1. BaZnP2O7 (P-1): revPBE V/N 14.8 Å³ per atom; vs lab value: volume 13.01 Å³/atom (diffraction)
2. 9R-BaRuO3 (R-3m): LAK V/N 14.4 Å³ per atom; vs lab value: volume 13.78 Å³/atom (diffraction)
3. santarosaite (copper(II) metaborate): DFT (r2SCAN) total magnetic moment per atom 0.10 μB per atom
4. hcp elemental thallium: DFT (r2SCAN) elastic tensor component C$_{33}$ 52.0 GPa, elastic tensor component C$_{44}$ 7.3 GPa, elastic tensor component C$_{66}$ 3.2 GPa; vs lab value: C33 52.91 GPa (alpha, hcp, single crystal, 295 K, adiabatic), C44 7.3 GPa (hexagonal, single crystal, 298 K), C66 2.7 GPa (hcp, 300 K)
5. tetragonal potassium acid fluoride: BLYP calculated band-gap energy 6.81 eV
6. hexagonal close-packed yttrium: r2SCAN, Reuss's bound at 300 K bulk modulus 40 GPa; vs lab value: bulk modulus 41 GPa (298 K)
7. cubic calcium zirconium trioxide (No. 221): revPBE V/N 14.4 Å³ per atom; vs lab value: volume 12.99 Å³/atom (diffraction)
8. SmNaP$_{2}$S$_{6}$ (No. 14): r2SCAN+rVV10 formation energy -1.11 eV per atom
9. LBO (LBO) (No. 33): HSEsol calculated band-gap energy 8.29 eV; vs lab value: band gap 7.78 eV (298 K, direct)
10. europous oxide (No. 225): HSE06+D3 formation energy -2.94 eV per atom; vs lab value: formation enthalpy -592 kJ/mol (298 K)
11. alpha-Sr3(PO4)2 (R-3m): r2SCAN, Reuss's bound at 300 K bulk modulus 88 GPa; vs lab value: bulk modulus 89.5 GPa (powder, room-temperature synchrotron XRD in multianvil press to 20 GPa)
12. Ca5(BO3)3F (Cm), on the r2SCAN structure: LC-ωPBE calculated lowest direct bandgap 11.60 eV
13. LiCu3TiS4 (P-43m), on the r2SCAN structure: LC-ωPBE calculated lowest direct bandgap 7.82 eV
14. cubic aluminium antimonide: PBE+D3 isotropic shear modulus 29.5 GPa, E (polycrystalline average) 75.0 GPa, orientation-averaged Poisson's ratio 0.270, elastic tensor component C$_{11}$ 81.3 GPa, elastic tensor component C$_{12}$ 40.8 GPa, elastic tensor component C$_{13}$ 40.8 GPa; vs lab value: shear modulus 32.5 GPa (isotropic average), Young's modulus 83 GPa (polycrystal, 298 K), Poisson's ratio 0.26 (polycrystal, 298 K), C11 89.39 GPa (sphalerite, 300 K, ultrasonic wave propagation), C12 44.27 GPa (single crystal, 300 K)
15. orthorhombic potassium cyanide (No. 59): vdW-DF2 V/N 22.9 Å³ per atom
16. KAsSe2 (Cc): LAK V/N 32.2 Å³ per atom; vs lab value: KAsSe2 (P1): volume 30.79 Å³/atom (diffraction)
17. CeNi2Al3 (P6/mmm): hybrid DFT (HSE06) formation energy -0.66 eV per atom
18. In$_{4}$P$_{6}$S$_{18}$ (No. 14): DFT-PBE formation energy -0.37 eV per atom
19. Fe2(SeO3)3 (P63/m): DFT (r2SCAN) cohesive energy 4.12 eV per atom
20. lithium trivanadate (No. 11): rev-vdW-DF2 formation energy -2.45 eV per atom
21. sodium indate (No. 166): r2SCAN0 unit-cell parameter a 3.216 Å, c lattice constant 16.205 Å; vs lab value: a = 3.235 Å (rhombohedral delafossite, hexagonal setting)
22. C15 Ir$_{2}$La: vdW-DF-cx formation energy -0.72 eV per atom
23. Sn$_{2}$ZnSr$_{2}$OS$_{6}$ (No. 113): DFT (r2SCAN) formation energy -1.41 eV per atom
24. delafossite CuLaO$_{2}$: r2SCAN+D3 formation energy -2.48 eV per atom
25. B20 MnSi (P213): vdW-DF-cx unit-cell parameter a 4.488 Å; vs lab value: a = 4.56 Å (B20, 298 K)
26. K4Nb2S11 (Pca21), on the r2SCAN+rVV10 structure: B3LYP calculated lowest direct bandgap 2.69 eV
27. ytterbium(III) phosphate (No. 141): B3LYP formation energy -3.02 eV per atom; vs lab value: formation enthalpy -1937 kJ/mol (powder, 298 K, oxide-melt drop solution calorimetry)
28. BaIn2O4 (P21/c): hybrid DFT (HSE06) V/N 14.8 Å³ per atom; vs lab value: volume 14.68 Å³/atom (diffraction)
29. La2O2(SO4) (C2/c): HSE06+D3 formation energy -2.93 eV per atom
30. bismuth manganese trioxide (No. 15): vdW-DF2 unit-cell parameter a 9.846 Å, lattice parameter b 5.748 Å, c lattice constant 10.100 Å, angle β between lattice vectors a and c 110.54 degrees; vs lab value: a = 9.569, b = 5.602, c = 9.879 Å (single crystal, 4.8 K, single-crystal X-ray diffraction, on the paper's own axes)
31. Bi$_{3}$O$_{4}$Cl (No. 15): r2SCAN+D4 unit-cell parameter a 19.303 Å, lattice parameter b 5.663 Å, c lattice constant 5.697 Å, angle β between lattice vectors a and c 105.81 degrees
32. sodium magnesium trifluoride (No. 62): rev-vdW-DF2 isotropic shear modulus 43.3 GPa, E (polycrystalline average) 108 GPa, orientation-averaged Poisson's ratio 0.246, elastic tensor component C$_{11}$ 137 GPa, elastic tensor component C$_{12}$ 40.3 GPa, elastic tensor component C$_{13}$ 49.5 GPa; vs lab value: shear modulus 46.7 GPa (perovskite, 298 K, Voigt-Reuss-Hill average)